r2SCAN gives Pb₅SSe₄ in C2/m a formation energy of -0.68 eV/atom.

LDA predicts that Mg₄SSe₃ in Pm3̄m (at p = 3 GPa) has a computed smallest direct gap of 1.905 eV.

PBEsol predicts that stannite Cu2CdGeSe4 in I-42m (-1.2% biaxial strain in the (001) plane) has a computed band gap of 0.00 eV. Experimentally, unstrained Cu2CdGeSe4 (I-42m) has a band gap of 1.29 eV (300 K).

PBEsol+D3(BJ) gives Ba₂Sr₂P₂O in I4/mmm (remark: without LO-TO splitting) a highest zone-center phonon frequency of 372 cm-1.

r²SCAN+SOC gives HfNbC₂ in P6̄m2 a density of states within about 0.2 eV of the Fermi level of 0.262 states/eV per atom and a mean Fermi velocity of 6.385 10⁵ m/s.

r2SCAN gives CsAg₂RhF₆ in R3̄ (remark: without LO-TO splitting) a highest zone-center phonon frequency of 515 cm-1.

r2SCAN gives YGe₂TaO₈ in I4̄ a hole mass (harmonic mean over directions) of 1.585 m_e.

rVV10 gives TiSn₃S₆Te₂ in P3m1 a bulk modulus of 35 GPa.

SevenNet-l3i5 (machine-learned potential) gives CoRh2Ni in I-4m2 (remark: without LO-TO splitting) a highest zone-center phonon frequency of 250 cm-1.

PBEsol gives KSeAsS in Cc a mean electron effective mass of 0.65 m_e.

WC predicts that Sn₂InN in R3m has a density of states within about 0.2 eV of the Fermi level of 0.386 states/eV per atom and a mean Fermi velocity of 8.006 10⁵ m/s.

HSE03 gives TaPd2Ni in P4/mmm a density of states within about 0.2 eV of the Fermi level of 0.699 states/eV per atom, a spin polarisation near the Fermi level of 81.35 % and a largest spin moment on one atom of 0.470 μB.

HSE03 gives Ru₂PtNi in Cmmm ((100) biaxial strain, ε_∥ = +2.4%, ε_⊥ = 0) a density of states within about 0.2 eV of the Fermi level of 1.059 states/eV per atom, a mean Fermi velocity of 4.733 10⁵ m/s, an energy relative to the unstrained cell of 30.12 meV/atom and a mean in-plane stress, positive in tension of 14.00 GPa.

HISS gives AlB2-type VB₂ a computed band gap of 0.00 eV. In experiments on it, the band gap is 0 eV (a metal, no gap).

LDA gives BaSnS₃ in R3̄c (remark: doubtful: it includes the strain energy of another functional's geometry) a formation energy of -1.17 eV/atom.

PBEsol predicts that Pb2TiZrO6 in P4mm has a volume of 13.4 Å³/atom.

GFN1-xTB (tight binding) gives TiPd₇ in I4/mmm (under biaxial strain of +1.2% in the (100) plane) a volume of 15.5 Å³/atom.

HSE06 gives HfZrO4 in Cmmm a computed band gap of 5.19 eV.

HSE06+D3(BJ) predicts that ZrTiS4Br3Cl in P1 has a bulk modulus of 27 GPa.

LDA gives BaAg₃In in I4mm a volume of 24.3 Å³/atom.

SCAN+rVV10 predicts that CdZn2SeTe2 in P2 (+1.2% uniaxial strain along [010]) has an energy relative to the unstrained cell of 0.352 meV/atom and a uniaxial stress, positive in tension of 0.809 GPa.

PBEsol predicts that Al2SiTe in I-42d has an elastic constant C13 of 42.85 GPa, an elastic constant C33 of 86.52 GPa, an elastic constant C44 of 36.65 GPa, a Poisson's ratio (Hill average) of 0.281, a longitudinal speed of sound in a polycrystal of 5.359 km/s and a transverse speed of sound in a polycrystal of 2.959 km/s.

rVV10 gives WTiMo2Te8 in Pmm2 (at 1.5 GPa) a lowest optical phonon at the zone centre (negative if imaginary) of 26.47 cm⁻¹.

HSE06 predicts that ZrFeRhGa in F4̄3m (at p = 3 GPa) has a lowest optical phonon at the zone centre (negative if imaginary) of 199.3 cm⁻¹.